DFT results

Calculations on WS2 in P63/mmc (+3% biaxial strain in the (0001) plane, other dimensions held) with HSE06@PBE yield a calculated band gap of 1.22 eV. As measured, unstrained WS2 (2H, P63/mmc) has a band gap of 1.35 eV (single crystal, 300 K, indirect, optical absorption).
Calculations on HfZrTiN3 in C2/m with PBEsol yield a calculated band gap of 0.00 eV.
With PBE0+D3(BJ), we obtain for YAlGa6N8 in C2/m a calculated band gap of 2.07 eV.
Calculations on PbSnO₃ in P4mm with HSE06 yield a calculated band gap of 1.92 eV. Experiment gives PbSnO3 (Fd-3m) a band gap of 2.8 eV (powder, UV-vis diffuse reflectance).
With PBE, we obtain for GeSi3C3Sn in P3m1 (+1.6% uniaxial strain along [11-20]) a calculated band gap of 0.00 eV.
Calculations on Cd₃Zn₅S₈ in P3m1 with HSE06@PBE yield a calculated band gap of 2.32 eV.
With HSE06@PBE, we obtain for ZrBr4 in P2/c (+3% biaxial strain in the (001) plane, other dimensions held) a calculated band gap of 4.29 eV.
With r2SCAN, we obtain for Pb₂ZrTiO₆ in P4mm a calculated band gap of 2.79 eV.
With LDA, we obtain for CdZn₂Te₃ in I-4m2 (under +4.5% shear between [001] and [110]) a calculated band gap of 0.69 eV.
Calculations on TiS in P-6m2 (ε_[0001] = +1%, uniaxial) with PBE yield a calculated band gap of 0.00 eV.
With PBEsol, we obtain for PtInSn in Pmmn a calculated band gap of 0.00 eV.
With PBEsol+SOC, we obtain for WPtSe4 in Pmn21 (on the lattice of WSnSe4) a calculated band gap of 0.00 eV.
With PBE, we obtain for ReVS₄ in P-3m1 a calculated band gap of 0.00 eV.
With PBEsol, we obtain for Sr7CaZr8O24 in Pm-3m a calculated band gap of 3.24 eV.
With PBE0, we obtain for Ge₃Si in P3m1 (biaxially strained by -0.75% in the (0001) plane) a calculated band gap of 1.53 eV.
With r2SCAN, we obtain for TaNbP2 in Imm2 (-0.8% biaxial strain in the (001) plane) a calculated band gap of 0.00 eV.
With LDA (VWN), we obtain for Ca₂ZnMoO₆ in I4/m a calculated band gap of 2.17 eV.
With PBEsol, we obtain for Fe₈CoNi₃ in P-3m1 a calculated band gap of 0.00 eV.
Calculations on Au9Ag2CuIn3 in P3m1 (at 8 GPa) with r2SCAN yield a calculated band gap of 0.00 eV.
Calculations on Y₃InN₄ in R-3m (ε_[0001] = -0.8%, uniaxial) with r2SCAN0 yield a calculated band gap of 2.87 eV.
Calculations on Cs₄CdPb₃Br₁₂ in Im-3m (biaxially strained by +2.4% in the (001) plane) with r2SCAN yield a calculated band gap of 2.00 eV.
Calculations on In₃Ga₂AlP₆ in P3m1 (biaxially strained by -2.4% in the (0001) plane) with rev-vdW-DF2 yield a calculated band gap of 0.77 eV.
With HSE06@PBE, we obtain for cubic LaAlO₃ in Pm-3m (ε_biax = +2.4% in the (111) plane, all other strains zero) a calculated band gap of 5.03 eV. Experiment gives unstrained LaAlO3 (R-3c) a band gap of 5.6 eV (single crystal, optical measurement).
Calculations on Nb₂CAl in R-3m with r2SCAN yield a calculated band gap of 0.00 eV. In experiments on Nb2CAl (MAX phase), the band gap is 0 eV (metallic, no gap).